Calculated properties

## MnSn₆ [Cmcm], pressurized to 2 GPa
r2SCAN results
calculated band gap E_g: 0.00 eV

## Hg2Zn3Te5 [I-4m2], -1.5% biaxial strain in the (001) plane
rev-vdW-DF2 results
remark: doubtful: the gap is so narrow that the bands may be crossed or inverted
calculated band gap E_g: 0.03 eV

## ZrSe3 [Cmcm], -3% biaxial strain in the (010) plane
HSE06+D3(BJ) results
remark: doubtful
calculated band gap E_g: 0.46 eV
expt.: ZrSe3 (P21/m): optical gap = 1.1 eV (for indirect transitions, at room temperature, from a Tauc plot of absorption, on a single crystal)

## gamma-MgH2 [Pbcn]
HSE06 results
calculated band gap E_g: 4.74 eV

## HfSe3 [P21/m], -3% biaxial strain in the (001) plane, other dimensions held
HSE06+D3(BJ) results
remark: doubtful
calculated band gap E_g: 0.38 eV
expt.: unstrained HfSe3 (ZrSe3 type, P21/m): optical gap = 1.02 eV (diffuse reflectance spectroscopy)

## In₄Bi₃PS₄ [Cm]
r2SCAN results
remark: doubtful: so small a gap may close between the k-points
calculated band gap E_g: 0.05 eV

## C8H6Se2 [P21/c]
HISS results
calculated band gap E_g: 3.33 eV

## Zr₄TiC₄ [I4/m]
r2SCAN+SOC results
calculated band gap E_g: 0.00 eV

## BaSiO3 [P212121], +1.2% biaxial strain in the (001) plane
r2SCAN results
calculated band gap E_g: 5.30 eV

## LiAg₂SbCl₆ [R3]
CAM-B3LYP results
calculated band gap E_g: 6.78 eV

## TiTa₅Ge₃ [R3], under biaxial strain of +1.6% in the (0001) plane
r2SCAN+SOC results
calculated band gap E_g: 0.00 eV

## Cs₂SnBrCl₃I₂ [Aem2]
HSE06 results
calculated band gap E_g: 2.19 eV

## D03-ordered Fe₃Al, [111] axis strained by -3.6%, remaining dimensions unchanged
HSE06 results
calculated band gap E_g: 0.00 eV
expt.: unstrained Fe3Al (Fm-3m): band gap = 0 eV (metallic, no gap)

## VNi₅ [Cmmm]
N12 results
calculated band gap E_g: 0.00 eV

## PdPt3Se8 [R-3], +2.4% biaxial strain in the (0001) plane, other dimensions held
HSE06 results
calculated band gap E_g: 0.00 eV

## Cu₅Pt₇ [P3m1]
r2SCAN results
calculated band gap E_g: 0.00 eV